[PBE+D3] InAlN2 in P3m1, No. 156, neutral interstitial nitrogen, supercell size: 36 atoms, reference: pure elements (remark: doubtful: it includes the strain energy of another functional's geometry): energy of formation = 2.95 eV
[DFT-PBE] cubic perovskite SrZrO3: calculated energy band gap = 3.31 eV
[SCAN] RbMnSb in P4/nmm, No. 129, vanadium-on-manganese substitution, (001) biaxial strain ε∥ = -1.5% (ordered-cell indexing), 1 of 8 sublattice sites: calculated electronic gap between occupied and empty levels = 0.000 eV
[MACE-MPA-0 (machine-learned potential)] HfTiO4 in P2_1, No. 4, (100) surface plane, film thickness 14.8 Å: surface energy γ = 1.13 J m-2
[HSE06@PBE] SnSiO4 in I4_1/amd, No. 141, (110) surface plane, film thickness 7.0 Å: E_vac − E_CBM = 5.89 eV
[DFT-PBE] Ta3Hf5Si8 in Pmm2, No. 25: density of states within about 0.4 eV of the Fermi energy = 0.493 states/eV per atom
[DFT-PBE] Te in P3_121, No. 152, substitutional bismuth, 1 of 27 replaced: substitutional energy = -0.13 eV
[SCAN] MoTe2 in P21/m: density of states within about 0.4 eV of the Fermi energy = 0.289 states/eV per atom
[DFT-PBEsol] FeSi-type RuSi in P213: calculated energy band gap = 0.22 eV [lab value: band gap 0.31 eV (activated resistivity)]
[DFT (LDA)] ScNbB2 in Pmn2_1, No. 31, (100) surface plane, film thickness 9.5 Å: calculated energy band gap = 0.00 eV
[SCAN] Sr2ZrPbO6 in P4/mbm, No. 127 (remark: doubtful: it includes the strain energy of another functional's geometry): heat of formation = -2.79 eV per atom
[DFT (r2SCAN)] Ba3P4 in Cc, No. 9, neutral hydrogen in an interstitial position, 28 atoms/cell: maximum host-atom displacement Δr_max = 0.226 Å
[DFT (LDA)] C in R-3m, No. 166, 2D slab, 3-layer: WF = 4.53 eV [lab value: C (graphene, P63/mmc): work function 4.6 eV (monolayer)]
[PET-OMAD-S (machine-learned potential)] Sn2SeTe in R-3m, No. 166: V/N = 28.6 Å^3/atom
[HSE06@PBE] Y2AlInN4 in R3m, No. 160, neutral antisite aluminum on the indium sublattice, 32 atoms/cell: calculated largest spacing between adjacent energy levels near the Fermi level = 2.087 eV, calculated electronic gap between occupied and empty levels = 2.087 eV
[SevenNet-l3i5 (machine-learned potential)] Pb2SSe in P4/nmm, No. 129, neutral antisite sulfur on the selenium sublattice, supercell size: 32 atoms, reference: pure elements: energy of formation = 0.05 eV
[SevenNet-0 (machine-learned potential)] rutile GeO2 in P4_2/mnm, No. 136, antimony-on-germanium substitution, 1 of 8 replaced: substitutional energy = 1.56 eV
[DFT-PBE] Al4As2PSb in Pm, neutral Al-on-As antisite (site 1 of 2), 32-atom cell: mean radial displacement of the defect's first coordination shell (positive outward) = 0.038 Å, maximum host-atom displacement Δr_max = 0.395 Å
[DFT-PBE] Hf2RuNi in Fm-3m: K0 = 172 GPa
[DFT-PBE] MgZn3O4 in P3m1, No. 156, fluorine-on-oxygen substitution (site 1 of 4), 1 of 16 replaced: cell length a = 3.309 Å, c lattice constant = 10.57 Å, doped-site bond distance d_avg, averaged over the 4 nearest neighbours = 2.192 Å, ΔV/V (per-atom volumes) = 1.961 %
[DFT-PBE] CsRb3Cl2Br2 in I4/mmm, No. 139: mass per unit volume = 3.046 g/cm³, mean nearest-neighbour distance = 3.447 Å, cell length a = 6.952 Å, c lattice constant = 13.98 Å, average bond length from Cs to its 6 closest atoms = 3.515 Å, average bond length from Rb to its 6 closest atoms = 3.473 Å
[DFT (LDA)] Cd2Zn3S3Se2 in Cm, No. 8, phosphorus-on-sulfur substitution (next to 4 Zn), 1 of 9 replaced (remark: doubtful): net spin magnetization integrated over the cell = 0.002 μ_B, largest local spin magnetic moment μ_spin = 0.000 μ_B
[DFT-PBE] SnPbSe2 in P4/mmm, No. 123: mixing enthalpy with respect to Fm-3m PbSe and Fm-3m SnSe = 6.740 meV atom⁻¹
[PBE+D3(BJ)] NbSSe in P-3m1, No. 164: heat of formation = -1.02 eV per atom